## KNb3O8 in Cmcm
LAK results
E_form: -2.94 eV/atom

## C15 ZrV2 in Fd-3m
RPBE results
volume: 17.0 Å3/atom
experimental value: volume 17.23 Å³/atom (diffraction)

## Gd5Si3 in P63/mcm
MACE-MPA-0 (a learned potential that was trained on PBE), at its own relaxed structure and not DFT's results
E_form: -0.66 eV/atom

## Fe2B2O5 in P-1
PBE0 results
calculated minimum vertical gap between the valence and conduction bands: 4.45 eV
experimental value: band gap 3.6 eV (absorption edge from diffuse reflectance)

## PbAlO(BO3) in Pnma
vdW-DF-cx results
volume: 11.5 Å3/atom
experimental value: volume 11.33 Å³/atom (diffraction)

## NaBrO3 in P213
BEEF-vdW results
K0: 24 GPa
experimental value: bulk modulus 29.71 GPa (cubic, single crystal, 300 K, Hill average of single-crystal constants, adiabatic, ultrasonic pulse)

## cubic ThO2
AM05 results
volume: 14.4 Å3/atom
experimental value: volume 14.63 Å³/atom (diffraction)

## trippkeite CuAs2O4
r²SCAN+D4 results
calculated minimum vertical gap between the valence and conduction bands: 1.80 eV

## PrLuSe3 in Cmcm
OFR2 results
E_form: -2.01 eV/atom

## CsNbB2O6 in Pmn21
r²SCAN+D3 results
calculated VBM–CBM gap: 3.76 eV

## Cs2In2(Te4O10)(TeO3)2 in P-1
r²SCANh results
calculated minimum vertical gap between the valence and conduction bands: 4.38 eV

## Co3O4 in Fd-3m
rev-vdW-DF2 results
remark: without LO-TO splitting
highest optical phonon frequency at Γ: 629 cm-1
experimental value: highest zone-centre phonon 691 cm⁻¹ (spinel, 312 K, A1g, Raman-active modes only)

## olivine-type Cd2GeO4 in Pnma
revPBE results
lattice parameter a: 11.518 Å
cell length b: 6.738 Å
c: 5.315 Å
experimental value: a = 11.12, b = 6.57, c = 5.19 Å (diffraction, on the paper's own axes)

## wurtz-stannite Cu2MgSiS4
PBE0 results
lattice parameter a: 7.571 Å
cell length b: 6.464 Å
c: 6.195 Å
experimental value: a = 7.563, b = 6.448, c = 6.179 Å (293 K, diffraction, on the paper's own axes)

## A15 Ti3Ir
B3LYP results
local spin moment on Ti: 0.37 μ_B

## InSb2S4Cl in C2/m
DFT (PBEsol) results
volume: 23.8 Å3/atom
experimental value: volume 24.32 Å³/atom (293 K, diffraction)

## CaCu5-type LaNi5 in P6/mmm
BEEF-vdW results
volume: 14.7 Å3/atom
experimental value: volume 14.42 Å³/atom (diffraction)

## Rb3Ta2AsS11 in Cc
r2SCAN meta-GGA results
lattice parameter a: 14.632 Å
cell length b: 13.120 Å
c: 9.728 Å
β angle: 98.72 degrees

## alpha-NaVO3
r2SCAN meta-GGA results
volume: 13.8 Å3/atom
experimental value: NaVO3 (Cc): volume 13.74 Å³/atom (diffraction)

## rhombohedral Sb2Te3 in R-3m, using the r2SCAN-rVV10 relaxed structure
LC-ωPBE results
calculated VBM–CBM gap: 3.56 eV
experimental value: band gap 0.3 eV (rhombohedral)

## Bi7O5F11 in C2
optB86b-vdW results
volume: 14.9 Å3/atom
experimental value: volume 14.85 Å³/atom (293 K, diffraction)

## zircon DyVO4
PBE+U results
stiffness matrix element C33: 298 GPa
stiffness matrix element C44: 45.2 GPa
stiffness matrix element C66: 18.6 GPa
experimental value: C66 15 GPa (tetragonal I4_1/amd, 298 K, Brillouin scattering)

## Be2(BO3)(OH) in Pbca
HSEsol results
lattice parameter a: 4.397 Å
cell length b: 9.726 Å
c: 12.044 Å
experimental value: a = 4.43, b = 9.776, c = 12.194 Å (diffraction, on the paper's own axes)

## Co2TiGa in Fm-3m
optB88-vdW results
magnetization M: 0.25 μ_B/atom
experimental value: saturation moment per atom 0.188 μB (at 4.2 or 5 K)

## hexagonal ZnS
SCAN results
calculated VBM–CBM gap: 2.76 eV
experimental value: band gap 3.91 eV (2H, 2 K, gap at Gamma)

## TiN
rev-vdW-DF2 results
aggregate shear modulus: 196 GPa
isotropic Young's modulus: 480 GPa
aggregate Poisson's ratio: 0.225
stiffness matrix element C11: 622 GPa
stiffness matrix element C12: 125 GPa
stiffness matrix element C13: 125 GPa
experimental value: shear modulus 173 GPa (Brillouin scattering), Young's modulus 440 GPa, Poisson's ratio 0.19 (polycrystal, 298 K), C11 625 GPa (cubic), C12 165 GPa (cubic)

## NaInSe2 in R-3m
B3LYP results
volume: 25.3 Å3/atom
experimental value: volume 23.79 Å³/atom (diffraction)

## Na2Ta4O11 in R-3c
AM05 results
lattice parameter a: 6.205 Å
c: 36.785 Å
experimental value: a = 6.209, c = 36.609 Å (natrotantite)

## Y3Ga5O12 in Ia-3d
r2SCAN meta-GGA results
stiffness matrix element C33: 285 GPa
stiffness matrix element C44: 93.0 GPa
stiffness matrix element C66: 93.0 GPa
experimental value: C44 95.5 GPa (garnet)

## orthorhombic Ag2CrO4
r²SCANh results
lattice parameter a: 10.069 Å
cell length b: 6.947 Å
c: 5.518 Å
experimental value: a = 10.063, b = 7.029, c = 5.54 Å (on the paper's own axes)

## GdNi in Cmcm
RPBE results
remark: in its own antiferromagnetic order
magnetization M: 0.00 μ_B/atom
experimental value: saturation moment per atom 3.7 μB (bulk magnetization)

## columbite CoNb2O6
PBE0 results
lattice parameter a: 14.143 Å
cell length b: 5.736 Å
c: 5.032 Å
experimental value: a = 14.134, b = 5.702, c = 5.038 Å (orthorhombic columbite, 2.5 K, Pbcn setting, diffraction, on the paper's own axes)